AlAsHf₄ in I422 was studied in r2SCAN meta-GGA, where its resistivity ρa at room temperature equals 39 μΩ·cm and its electrical resistivity along the c axis at room temperature equals 24 μΩ·cm.

Within r²SCAN+rVV10 and r²SCAN, Ba₂IP₇ in P2₁/m is found to have an electron Fröhlich coupling constant of 1.77, a polaron binding energy for electrons of 29 meV, an effective mass of the electron polaron of 1.1 mₑ, a Fröhlich α (holes) of 2.14, a binding energy of the hole polaron of 36 meV and a mean LO phonon frequency ωLO of 16 meV.

Within r²SCAN+rVV10, CsNdTe₃Zn in Cmcm is found to have a mean phonon frequency ⟨ω⟩ for Cs atoms of 54 cm⁻¹, a mean phonon frequency ⟨ω⟩ for Nd atoms of 97 cm⁻¹, a mean phonon frequency ⟨ω⟩ for Zn atoms of 121 cm⁻¹ and a mean phonon frequency ⟨ω⟩ for Te atoms of 97 cm⁻¹.

Within HSE06+SOC, As₃Cd₂PSi₂ in C2 is found to have a Seebeck coefficient at zero doping and 900 K with 1/τ(E) ∝ DOS(E) of -649 uV/K.

CuInMo2O8 in C2/c was studied in r²SCAN+SOC (remark: The undoped crystal's own electrons and holes change the coefficient by 10 μV/K or more up to 10¹⁹ per cm³ at 600 K and up to 10²⁰ at 900 K, and the second set's often at heavier doping and lower temperature too. Those values, of which some even have their sign reversed, hang on the gap, and on giving electrons and holes the same relaxation time. r2SCAN usually makes a gap too narrow. HSE06 gives these bands a gap of 1.18 eV), where its intrinsic Seebeck coefficient at room temperature equals -215 uV/K, its intrinsic Seebeck coefficient at 600 K equals -178 uV/K and its intrinsic Seebeck coefficient at 900 K equals -146 uV/K.

Within r2SCAN meta-GGA, novgorodovaite (Ca₂(C₂O₄)Cl₂·2H₂O) (remark: without LO-TO splitting) is found to have a highest optical phonon frequency at Γ of 3481 cm⁻¹. Experimentally, it has a highest zone-centre phonon of 3351 cm⁻¹ (powder, FTIR in KBr pellet).

Within HSE06+SOC, conduction-band electrons in CrVO4-type InO₄P is found to have a S at carrier concentration 1e+18 cm⁻³ and T = 300 K of -369 uV/K, a S at carrier concentration 1e+19 cm⁻³ and T = 300 K of -182 uV/K and a S at carrier concentration 1e+20 cm⁻³ and T = 300 K of -54 uV/K.

Within r²SCAN+U, CoO₆Sc₂Ti in R3 (300 K) is found to have a third-order force as a percentage of the second-order force for classical thermal displacements of 15, a percentage of the inverse lifetime of heat-carrying phonons due to four-phonon collisions of 5 and a coherences' conductivity κC as a percentage of total lattice thermal conductivity of 6.

Within r2SCAN meta-GGA, Ge₂K₂O₆Zn in C222₁ is found to have an electron Fröhlich coupling constant of 3.48, a polaron binding energy for electrons of 131 meV, an effective mass of the electron polaron of 0.90 mₑ, a Fröhlich α (holes) of 8.80 and a mean LO phonon frequency ωLO of 36 meV.

Cr₃Mg₂ScSe₈ in R3̄m was studied in r2SCAN meta-GGA, where its F_vib(50 K) equals 33 meV per atom, its F_vib(100 K) equals 30 meV per atom, its F_vib(200 K) equals 12 meV per atom, its F_vib(298 K) equals -16 meV per atom, its F_vib(600 K) equals -144 meV per atom and its F_vib(1000 K) equals -374 meV per atom.

Within r2SCAN meta-GGA, L12 Pd₃Y is found to have a superconducting transition temperature for μ* = 0.10 of 0.00 K and a superconducting transition temperature for μ* = 0.16 of 0.00 K.

NdO₆Sr₂Ta in P2₁/c (300 K) was studied in r2SCAN meta-GGA, where its cutoff frequency for 50% of the phonon heat transport equals 59 cm⁻¹ and its cutoff frequency for 90% of the phonon heat transport equals 209 cm⁻¹.

Within r2SCAN meta-GGA, BaAg2SiSeS3 in P1 is found to have a mean LO phonon frequency ωLO of 21 meV.

Within r²SCAN+rVV10, AlGaMgTe₄ in I4̄ (remark: without LO-TO splitting) is found to have a highest optical phonon frequency at Γ of 326 cm⁻¹.

Within HSE06 hybrid DFT, olivine-type Mg2SiS4 in Pnma is found to have an electronic contribution to the dielectric constant of 4.54, a refractive index n of 2.13, an optical birefringence of 0.098, a normal-incidence reflectivity from ε∞ of 0.131 and an αe of 18.1 Å³ per formula unit.

Within r2SCAN meta-GGA, Mg₂N₂Zn in I4/mmm is found to have a wavenumber of the most intense Raman band of 739 cm⁻¹, a % of total integrated Raman intensity in the dominant peak of 90, a scattering efficiency per unit path length and solid angle of the strongest Raman peak of 5000 ×10⁻⁹ per cm per sr, a total Raman scattering efficiency of 5500 ×10⁻⁹ per cm per sr and a mean ε∞ of 6.22.